Simulation summary

Cu3Nd3Sb4 in I-43d / HSEsol (remark: 4f levels left out) / calculated Eg 0.4 eV
BeGdCsTe3 in Cmcm / HSE06 hybrid DFT / calculated Eg 2.1 eV
PdCs2As2 in Cmcm / HSE06 hybrid DFT / calculated Eg 1.4 eV
Cr2Si in I4/mcm, spin polarisation off / r2SCAN meta-GGA / calculated Eg 0.0 eV
RuMgLaBaO6 in Pc / HSE06 hybrid DFT / calculated Eg 2.7 eV
Zn2CaN2 in P-3m1 / DD-RSH-CAM with spin-orbit coupling / calculated Eg 2.1 eV; vs expt.: band gap 1.8 eV (trigonal P-3m1, powder, 300 K, diffuse reflectance)
Li3Sb in P63/mmc / HSE06+D3 / calculated Eg 0.7 eV; vs expt.: band gap 1.0 eV (hexagonal, n-type)
ordered AlSb0.5As0.5 in I-42d / HSE06 hybrid DFT / calculated Eg 1.8 eV
WSn3O6 in C2/c / r2SCAN+rVV10 / calculated Eg 2.0 eV
ZnMgSi2As4 in I-4 / HSE06 hybrid DFT / calculated Eg 1.8 eV
rock-salt TaC / r2SCAN meta-GGA / calculated Eg 0.0 eV
AlHg2CuTe4 in Pmn21 / r2SCAN meta-GGA / calculated Eg 0.5 eV
K4ZnBi2 in C2221 / HSE06 hybrid DFT / calculated Eg 0.9 eV
ordered ZnSe0.2S0.8 in I-4m2 / HSE06 hybrid DFT / calculated Eg 3.0 eV
MoLuO4 in C2/c / HSE06 hybrid DFT / calculated Eg 1.5 eV
baddeleyite-type TaON / G0W0 with spin-orbit coupling / calculated Eg 3.0 eV; vs expt.: band gap 2.5 eV (approximate value)
Nb2HfO7 in Pa-3 / r2SCAN meta-GGA / calculated Eg 4.3 eV
In2AgAsTe2 in I-4m2 / PBE0 / calculated Eg 1.1 eV
BeCdGe2N4 in I-4 / r2SCAN meta-GGA / calculated Eg 2.2 eV
Ag2SiS3 in Cc / HSE06 hybrid DFT / calculated Eg 2.5 eV
YScSiO5 in C2/c / r2SCAN meta-GGA / calculated Eg 5.2 eV
ordered PdIn0.5Ga0.5 in P63/mmc / r2SCAN meta-GGA / calculated Eg 0.0 eV
Ta7Cu3O19 in P63/m / HSE06 hybrid DFT / calculated Eg 2.5 eV
CdAg2SiTe4 in I-4 / HSE06 hybrid DFT / calculated Eg 1.4 eV